First-principles data

| formula | symmetry | system | functional | computed band gap Eg [eV] | expt. |
|---|---|---|---|---|---|
| BiSbS3 | No. 62 | - | G0W0 with spin-orbit coupling | 1.44 | - |
| WGa26As27 | No. 216 | - | HSE06 | 0.64 | - |
| CuI3 | No. 13 | - | r²SCAN+rVV10 | 0.39 | - |
| CuPt-ordered In0.5Ga0.5P | No. 160 | - | HSE06 | 1.48 | band gap 1.8 eV (spontaneously ordered sample, approximate value) |
| Hf7Au10 | Cmce | - | r2SCAN | 0.00 | - |
| SrSn2O3 | Pcca | - | HSE06 | 3.00 | - |
| MgTeO4 | Cmcm | - | DD-RSH-CAM with spin-orbit coupling | 5.83 | - |
| MgAlON | No. 160 | start: r²SCAN | GW (G0W0 from r²SCAN) | 5.48 | - |
| Ca15SnGe16O48 | No. 8 | - | r²SCANh | 1.94 | - |
| GeSb2S4 | No. 166 | - | HSE06+D3 | 0.61 | - |
| CdGaSbS | R3m | - | HSE06+D3 | 0.97 | - |
| β-Eu2SiO4 | - | - | HSE06 | 2.47 | band gap 2.5 eV (295 K, optical absorption edge) |
| ordered GeTe0.25S0.75 | No. 31 | - | HSE06 | 0.96 | - |
| Cu16Al15SbSe16S16 | No. 5 | - | r²SCANh | 1.87 | - |
| ZnHfF6 | No. 148 | - | HSE06 | 8.73 | - |
| YZn8Sc15O32 | No. 166 | - | HSE06 | 4.85 | - |
| ordered Hg0.2Zn0.8Se | No. 160 | - | HSE06+D3 | 1.33 | - |
| CuTaO3 | C2/m | - | DD-RSH-CAM with spin-orbit coupling | 4.06 | CuTaO3 (R-3c): band gap 2.23 eV (powder, diffuse reflectance) |
| TiSn2O4 | No. 135 | - | DD-r²SCANH with spin-orbit coupling | 2.17 | band gap 1.5 eV (powder, surface photovoltage spectroscopy) |
| Ag2SnSe3 | No. 9 | - | HSE06 with spin-orbit coupling | 0.66 | Ag2SnSe3 (phase not stated): band gap 0.81 eV (293 K, photoelectric measurements) |
| RbK2BiSe3 | No. 198 | - | r²SCAN+rVV10 | 2.49 | - |
| BaSrZrSnO6 | No. 216 | - | r2SCAN | 5.04 | - |
| rhombohedral GeTe | - | - | HSE06 | 0.77 | optical gap 0.8 eV (crystalline, approximate absorption edge, probably Burstein-shifted above the true gap) |
| Fe3Se4S2 | No. 6 | - | HSE06 | 1.53 | - |